Simulation summary

Crystal & Symmetry & System & expt. & Theory & Remark & Result \\
\hline
Ba4Mg2PdAuSn4 & Imm2 & - & - & PET-OMat-S (machine-learned potential) & - & volume 33.8 Å^3/atom \\
LuAl2N3 & Imm2 & - & - & HSEsol & - & calculated band gap 3.24 eV \\
pyrite-type MgO2 & - & under biaxial strain of -1.5% in the (001) plane, other dimensions fixed & - & r2SCAN & without LO-TO splitting & highest Γ-point phonon frequency 926 cm-1 \\
Ga2Al5P4Sb3 & R3m & (11-20) in-plane biaxial strain of +1.5% & - & r2SCAN+rVV10 & - & strain energy 5.110 meV/atom; mean in-plane stress σ∥ (positive = tensile) 2.246 GPa \\
CuInTe2 & I-42d & - & band gap 0.95 eV & HSE06 & - & calculated smallest direct gap 1.032 eV \\
CuAlSiSe4 & I-4 & - & - & PET-OMat-S (machine-learned potential) & - & formation energy from the elements -0.53 eV per atom \\
ordered HgSe0.75Te0.25 & Cm & - & - & PET-MAD-S 1.6 (machine-learned potential) & - & formation energy from the elements -0.24 eV per atom \\
CuAu-ordered CuInS2 & - & - & CuInS2 (I-42d): highest zone-centre phonon 328 cm⁻¹ (infrared spectroscopy) & LDA & without LO-TO splitting & highest Γ-point phonon frequency 314 cm-1 \\
Na3TeF & Pm-3m & (001) in-plane biaxial strain of -1.6% & - & LDA & - & calculated smallest direct gap 2.625 eV \\
Mg3ZnO4 & C2/m & -1.6% biaxial strain in the (010) plane & - & rigid-ion Morse (force field) & - & volume 9.2 Å^3/atom \\
ordered BaSe0.25Te0.75 & Pmmm & pressure: 4.5 GPa & - & PBEsol & - & frequency of the lowest Γ-point optical mode (negative values denote imaginary frequencies) 36.70 cm-1 \\
Zn3Ge3P3SbAs2 & Cm & - & - & MACE-MPA-0 (machine-learned potential) & - & GH 25.42 GPa; Young's modulus (Voigt–Reuss–Hill average) 66.12 GPa; highest phonon frequency at q = 0 for the cell used in the calculation 344.0 cm-1; energy relative to the composition-weighted average of ZnGePAs and ZnGePSb in their R3m forms -0.038 meV/atom; Poisson's ratio from the Hill-averaged bulk and shear moduli 0.301; polycrystalline longitudinal elastic wave velocity vl 4.355 km s⁻¹ \\
FeBe3 & P4/mmm & uniaxially strained by -1.6% along [110] & - & HSE06 & not the ground state; doubtful: it relaxed to a cell whose proportions differ from the given one's by over 8% & net spin moment 0.00 μB/atom \\
W2GaC & R3m & (0001) in-plane biaxial strain of +1.2% & - & PET-OMAD-S (machine-learned potential) & - & frequency of the lowest Γ-point optical mode (negative values denote imaginary frequencies) 103.4 cm-1 \\
TiTe2 & R-3m & - & TiTe2 (P-3m1): band gap 0 eV (metallic, no gap) & HSE12 & - & calculated band gap 0.00 eV \\
CdHgZn2Te4 & Cm & +2% uniaxial strain along [100], other dimensions held & - & HSE06 & - & calculated smallest direct gap 1.125 eV; strain energy 3.006 meV/atom; σ_uniaxial (tensile > 0) 1.485 GPa \\
Sn4Ge2SeS5 & Cm & - & - & PBEsol & - & highest phonon frequency at q = 0 for the cell used in the calculation 236.9 cm-1; energy relative to the composition-weighted average of Sn2GeSe3 and Sn2GeS3 in their P3m1 forms 1.679 meV/atom \\
AgLiZnTe2 & P3m1 & - & - & r2SCAN & - & formation energy from the elements -0.51 eV per atom \\
CaLaPrZn & I4/mmm & - & - & MACE-MPA-0 (machine-learned potential) & - & formation energy from the elements -0.13 eV per atom \\
BaCaCdSb2 & Cmc2_1 & - & - & HSE06 & - & calculated smallest direct gap 1.082 eV \\
ordered Ge0.75Si0.25 & P-4m2 & pressure: 8 GPa & - & HSE06 & - & calculated band gap 0.95 eV \\
La2PtSi2Ge & Pmm2 & - & - & MGGAC & - & average DOS within approximately ±0.4 eV of the Fermi level 0.439 states/eV per atom \\
MgGa2O4 & Cmcm & - & MgGa2O4 (alloy, Fd-3m): static permittivity 9.4 (microwave Hakki-Coleman resonator) & PBEsol & - & static k value 35.1 \\
SrMg2Bi2 & I4/mmm & under biaxial strain of +2% in the (001) plane, other dimensions fixed & - & GW (G0W0@r2SCAN) & doubtful: the step to a band edge, which was taken from another method's bands, may not hold here & calculated band gap 0.39 eV \\
Rb4H2O2BrCl & Pm & - & - & r2SCAN & - & volume 25.3 Å^3/atom \\
NbTiSi & I4/mmm & - & - & PET-MAD-S 1.6 (machine-learned potential) & without LO-TO splitting & highest Γ-point phonon frequency 397 cm-1 \\
Ba2Cu2CoO2S2 & I4/mmm & - & - & PBEsol & - & volume 16.4 Å^3/atom \\
Cr7Ge & Pm-3 & +1% biaxial strain in the (001) plane & - & HISS & - & volume 11.5 Å^3/atom \\
MoPt2Co & P4/mmm & - & - & r2SCAN & - & formation energy from the elements -0.23 eV per atom \\
Zr3MoW2Si3 & Amm2 & - & - & PET-OMat-S (machine-learned potential) & - & GH 93.25 GPa; Young's modulus (Voigt–Reuss–Hill average) 238.2 GPa; Poisson's ratio from the Hill-averaged bulk and shear moduli 0.277; polycrystalline longitudinal elastic wave velocity vl 5.810 km s⁻¹; vt (polycrystal) 3.225 km s⁻¹; elastic-constant Debye temperature TD 416.7 K \\
Mg2AuAg & Fm-3m & - & - & LDA+SOC & - & calculated band gap 0.00 eV \\
CaHe2TiF6 & Fm-3m & - & - & HSE06 & - & calculated band gap 7.06 eV \\